At the PBEsol level, Ag2Cu2Al (R3m) (+0.8% biaxial strain in the (0001) plane) shows an atomic volume of 15 A^3/atom.

According to r2SCAN, Ba2RuNbO6 (P4/mmm, No. 123) (pressurized to 7.5 GPa) has an atomic volume of 13 A^3/atom.

According to r2SCAN, HfZr3Se8 (R-3m, No. 166) has an atomic volume of 22 A^3/atom.

According to PBE, Ti4CrAs (P4/mcc, No. 124) has an atomic volume of 16 A^3/atom.

At the optB88-vdW level, MoReS2Se2 (P3m1, No. 156) (pressurized to 1.5 GPa) shows an atomic volume of 19 A^3/atom.

As measured, Co (Fm-3m) has a volume of 11.13 Å³/atom (291 K, diffraction). At the PBE level, face-centered cubic cobalt metal shows an atomic volume of 11 A^3/atom.

According to PBEsol, SnCdSe2 (P4/mmm, No. 123) has an atomic volume of 24 A^3/atom.

According to PET-OMat-S+D3(BJ) (machine-learned potential), HfSnS2Se2 (P3m1, No. 156) has an atomic volume of 24 A^3/atom.

At the r2SCAN level, CsCl-type cobalt monoaluminide (ε_biax = +0.5% in the (110) plane) shows an atomic volume of 11 A^3/atom.

At the MACE-MPA-0 (machine-learned potential) level, Mg4Zn3O7 (R-3m, No. 166) (+2.25% uniaxial deformation along [0001]) shows an atomic volume of 10 A^3/atom.

According to PBE, Pd3Fe (Pmmn, No. 59) has an atomic volume of 15 A^3/atom.

At the RPBE level, Zn5SSe3Te (Imm2, No. 44) (ε_biax = -0.8% in the (001) plane) shows an atomic volume of 26 A^3/atom.

At the PBEsol level, TaNb3N4 (R-3m) (at 4.5 GPa) shows an atomic volume of 10 A^3/atom.

According to PET-OMat-S (machine-learned potential), Ca3Ce3Sn2 (Pmmm, No. 47) has an atomic volume of 30 A^3/atom.

According to PBE, Hf2MoN3 (P-3m1, No. 164) has an atomic volume of 11 A^3/atom.

Measurements on unstrained Ba2SrIrO6 (R-3m) find a volume of 15.63 Å³/atom (298 K, diffraction). According to PBEsol, Ba2SrIrO6 (Fm-3m, No. 225) (-2% uniaxial deformation along [001]) (remark: not the ground state) has an atomic volume of 15 A^3/atom.